Simulation summary

DFT-PBE gives Hf2Fe4SnC [No. 123] a volume of 13.3 Å³/atom. PET-MAD-S 1.6 (machine-learned potential) gives HfTiNb2N4 [No. 10] a shear modulus (Hill average) of 117.2 GPa, a Young's modulus (Hill average) of 303.6 GPa, a Poisson's ratio (Hill average) of 0.295, a longitudinal speed of sound in a polycrystal of 6.662 km/s, a transverse speed of sound in a polycrystal of 3.592 km/s and an elastic Debye temperature of 541.8 K. DFT-PBEsol predicts that lead titanate [No. 38] has a density of 8.152 g/cm³, a mean distance to the nearest neighbour of 1.988 Å, a lattice constant a of 3.892 Å, a lattice constant b of 5.586 Å, a lattice constant c of 5.680 Å and a mean distance from the Pb site to its 12 nearest neighbours of 2.811 Å. Experimentally, PbTiO3 (P4mm) has a density of 7.9 g/cm³ (single crystal). DFT-PBE predicts that NbTi3O8 [No. 21] has a volume of 12.1 Å³/atom. HSE06@PBE predicts that a freestanding sheet of MoW3Se6Te2 has a theoretical band gap of 1.83 eV. SevenNet-0+D3(BJ) (machine-learned potential) gives YAlO3 [R-3c] (+0.75% biaxial strain in the (0001) plane) a lowest optical phonon at the zone centre (negative if imaginary) of -29.23 cm⁻¹. DFT-r2SCAN predicts that WC-type NbN [P-6m2] (-2.4% biaxial strain in the (10-10) plane) has a theoretical band gap of 0.00 eV. When unstrained NbN (Fm-3m) is measured, the band gap is 0 eV (a metal, no gap). DFT-PBEsol predicts that ordered NiSi0.25Ge0.75 [No. 6] (+2% biaxial strain in the (100) plane) has a volume of 13.1 Å³/atom. DFT-PBEsol predicts that yttrium oxide [No. 160] (at 2 GPa) has a density of 5.110 g/cm³, a mean distance to the nearest neighbour of 2.186 Å and a shortest distance from Y to another atom of 2.138 Å. Experimentally, Y2O3 (Ia-3) at ambient pressure has a density of 5.01 g/cm³ (theoretical density). DFT-PBEsol gives Fe2Co2PtNi [Amm2] a longest distance from Fe to its first shell of neighbours of 2.577 Å. MACE-MPA-0+D3(BJ) (machine-learned potential) predicts that ordered Al0.5Ga0.5N [No. 156] has an elastic constant C44 of 91.73 GPa, a Poisson's ratio (Hill average) of 0.251, a Vickers hardness (empirical estimate) of 16.13 GPa, a longitudinal speed of sound in a polycrystal of 8.240 km/s, a transverse speed of sound in a polycrystal of 4.754 km/s and an elastic Debye temperature of 707.5 K. MACE-MPA-0 (machine-learned potential) gives HfZrNb2N4 [No. 47] (+1.5% biaxial strain in the (100) plane) an energy relative to the unstrained cell of 6.179 meV/atom and a mean in-plane stress, positive in tension of 5.680 GPa. DFT (LDA) gives CdSb [Pbca] a volume of 27.6 Å³/atom. When it is measured, the volume is 28.46 Å³/atom (diffraction). DFT-r2SCAN predicts that ordered Ta0.5Nb0.5N [No. 187] (+3.6% shear strain between [1-100] and [0001]) has a density of states within about 0.2 eV of the Fermi level of 0.170 states/eV per atom and a mean Fermi velocity of 4.625 10⁵ m/s. DFT-PBE gives NiCu7 [Cmmm] (at 16 GPa) a density of states within about 0.2 eV of the Fermi level of 0.356 states/eV per atom. DFT-PBEsol gives LiC [No. 71] (+2.4% biaxial strain in the (001) plane, other dimensions held) a static dielectric constant of 6.6. DFT-PBEsol gives alpha-tantalum hemicarbide (-1% biaxial strain in the (0001) plane) (remark: without LO-TO splitting) a highest zone-center phonon frequency of 680 cm-1. DFT-r2SCAN predicts that YTaAg2Cu8 [No. 160] (-1% biaxial strain in the (0001) plane) has a density of states within about 0.4 eV of the Fermi level of 0.405 states/eV per atom, an energy relative to the unstrained cell of 2.618 meV/atom and a mean in-plane stress, positive in tension of -2.800 GPa. rev-vdW-DF2 predicts that W2Mo2S3Te5 [No. 6] (remark: doubtful: the gap is so narrow that the bands may be inverted) has a mean electron effective mass of 0.55 m_e. PBEsol+D3(BJ) gives tetragonal strontium stannate an energy relative to the Imma structure of 4.51 meV/atom. PET-OMat-S (machine-learned potential) predicts that CdHgZnSe3 [Imm2] (remark: without LO-TO splitting) has a highest zone-center phonon frequency of 192 cm-1. r²SCAN+D3(BJ) gives bismuth tellurobromide [No. 186] (on the lattice of BiTeCl) a mean distance to the nearest neighbour of 3.029 Å and a mean distance from the Br site to its 3 nearest neighbours of 3.082 Å. DFT-PBEsol predicts that strontium iron niobate [No. 123] (+1.5% biaxial strain in the (110) plane) has a density of states within about 0.2 eV of the Fermi level of 0.261 states/eV per atom, a spin polarisation near the Fermi level of -36.68 %, a largest spin moment on one atom of 3.094 μB, an energy relative to the unstrained cell of 4.136 meV/atom and a mean in-plane stress, positive in tension of 3.657 GPa. MACE-MPA-0 (machine-learned potential) predicts that NaMo6Se8 [R-3] has a volume of 21.5 Å³/atom. When it is measured, the volume is 20.66 Å³/atom (300 K, diffraction).